First-principles data

[r2SCAN] TeSe2 in C2, (100) surface: surface formation energy = 0.07 J m-2
[r2SCAN] ordered Ta0.5Nb0.5 in P42/mmc, tetragonal: atomization energy per atom = 7.15 eV per atom, DOS at the Fermi level = 0.955 per eV per atom
[a learned potential, on a structure that the potential relaxed and DFT didn't] Sc3C2 in Pnma, orthorhombic: V_MLIP (MLIP-relaxed geometry, not DFT-relaxed) = 14.30 Å3/atom, MLIP formation energy (MLIP-relaxed structure, no DFT relaxation) = -0.468 eV per atom, MLIP energy above competing phases (MLIP-relaxed structure, no DFT relaxation) = 154 meV per atom
[r2SCAN] Pd15B2 in P3, trigonal: bulk modulus B_0 = 178 GPa
[HSE06] Tl2ScInO4 in P2/m, monoclinic: theoretical minimum vertical gap between the valence and conduction bands = 2.11 eV, theoretical band gap in the presence of spin-orbit coupling = 1.11 eV, mass density = 8.72 g cm⁻³, E_hull (compound itself excluded from the hull) = 132 meV per atom
[the study of doping limits (r2SCAN, against HSE06's band edges)] CuAu-ordered In0.5Al0.5As in P-4m2, tetragonal: n-type dopability limit below the conduction-band minimum (CBM) = -0.48 eV, p-type doping limit relative to the valence band maximum = -0.38 eV
[r2SCAN] CaMgSe2 in R-3m, rhombohedral: E_b (hydrogenic donor) = 46.46 meV, orbit radius of a donor electron in the hydrogenic model = 11.1 Å, static dielectric constant for point-charge screening = 13.7
[r2SCAN] (311)-oriented Mg3Cu2Be surface in Fd-3m, cubic: surface formation energy = 1.33 J m-2
[r2SCAN] K2MgAu9 in P-6m2, hexagonal: modulus of rigidity (G) = 26 GPa, Young's modulus of elasticity = 71 GPa
[r2SCAN] ordered Ga0.5Al1.5GeSb0.5As1.5 in R3m, rhombohedral: bulk modulus B_0 = 68 GPa
[r2SCAN] Ni13Pt11 in P-3m1, trigonal: bulk modulus B_0 = 220 GPa
[a Pourbaix diagram (r2SCAN, with tabulated energies of ions and oxides)] Rb2CdO2 in P21/c, pH: 7: Pourbaix decomposition energy at pH 7 and 1.23 V = 1.03 eV per atom, proportion of atoms other than O and H forming aqueous or gaseous species at 1.23 V and pH 7 = 100 %, V(O-containing solid products)/V(parent) at pH 7, E = 1.23 V = 0.0
[r2SCAN] nickel arsenide sulfide in P213, cubic (remark: the magnetic order is undecided): largest atom-resolved magnetic moment = 0.51 μ_B, μ_0M = 0.14 T, Fermi-level spin polarization magnitude = 48 %, lowest energy among non-FM spin configurations, referenced to FM = 1 meV per magnetic atom
[r2SCAN+rVV10] NaTa2Sb in P4/nmm, tetragonal: bulk modulus B_0 = 48 GPa
[r2SCAN] Ta4Nb4Ge3C6 in P-6m2, hexagonal: mass density = 10.28 g cm⁻³, atomization energy per atom = 7.31 eV per atom, DOS at the Fermi level = 0.42 per eV per atom
[r2SCAN+U] Sr2CrGeO6 in Fm-3m: magnetic moment per atom = 0.00 Bohr magnetons per atom